Calculated properties

Zn2GeO4 (R-3) by rev-vdW-DF2 -> a-axis length 14.341 Å, unit-cell parameter c 9.587 Å; vs measured: a = 14.233, c = 9.526 Å (undoped, XRD Rietveld refinement)
Nb5Si3 (#140) by r2SCAN meta-GGA -> cohesive energy (Ec) 6.51 eV/atom
monoclinic Ga2S3 (Cc) by vdW-DF3-opt2 (remark: without LO-TO splitting) -> top zone-centre optical mode 383 cm⁻¹; vs measured: highest zone-centre phonon 411 cm⁻¹ (powder, infrared spectroscopy)
LiH (#225) by HSE06 hybrid DFT -> zone-center transverse-optic mode frequency ωTO 607 cm⁻¹; vs measured: zone-centre TO phonon 590 cm⁻¹ (NaCl type, infrared reflectivity oscillator fit)
LaCuOSe (#129) by rev-vdW-DF2 -> calculated Eg 1.54 eV; vs measured: band gap 2.8 eV (ZrCuSiAs type)
SrSn2Se4 (#43) by AM05 (remark: it relaxed far from the starting structure) -> atomic volume 30.1 Å³/atom; vs measured: volume 28.99 Å³/atom (293 K, diffraction)
Tl2SeO4 (Pnma) by r2SCAN+rVV10 -> cohesive energy (Ec) 3.62 eV/atom
antifluorite Li2Se by rev-vdW-DF2 -> atomic volume 17.8 Å³/atom; vs measured: volume 18.05 Å³/atom (diffraction)
Ca2Fe2O5 (#62) by DFT-LDA -> Fe spin moment 2.97 Bohr magnetons; vs measured: ordered moment 4.5 μB (for Fe, 4.2 K)
InVO4 (#63) by rVV10, Reuss's bound, as under hydrostatic pressure -> incompressibility 71 GPa; vs measured: bulk modulus 69 GPa (powder, synchrotron X-ray diffraction in a diamond-anvil cell)
ZrPd (Cmcm) by DFT (PBEsol) -> a-axis length 3.315 Å, lattice parameter b 10.296 Å, unit-cell parameter c 4.336 Å
δ-Er2S3 by LAK -> E_f -2.35 eV/atom